When Hg2TeO5 (Pna21) is measured, the volume is 13.42 Å³/atom (diffraction). r²SCAN predicts that Hg2TeO5 (C2/c) has a volume per atom of 13.4 Å³/atom.

r²SCAN gives strontium lanthanum gallium oxide (SrLaGa3O7) (Cmm2) a volume per atom of 14.4 Å³/atom.

r²SCAN+rVV10 predicts that lithium magnesium tin sulfide (Li2MgSnS4) (Pmn21) has a volume per atom of 21.9 Å³/atom.

r²SCAN+rVV10 predicts that orthorhombic ZnSiN2 (Pna21) has a volume per atom of 10.2 Å³/atom.

r²SCAN predicts that barium strontium titanium oxide (BaSr3Ti4O12) (I4mm) has a volume per atom of 12.2 Å³/atom.

r²SCAN gives Sr8GaAl11O24Se2 (P-4) a volume per atom of 17.7 Å³/atom.

r²SCAN+rVV10 gives CuIn15Sb8P8 (C2) a volume per atom of 29.0 Å³/atom.

r²SCAN gives intermetallic Cs2K2Au (P4/mmm) a volume per atom of 70.9 Å³/atom.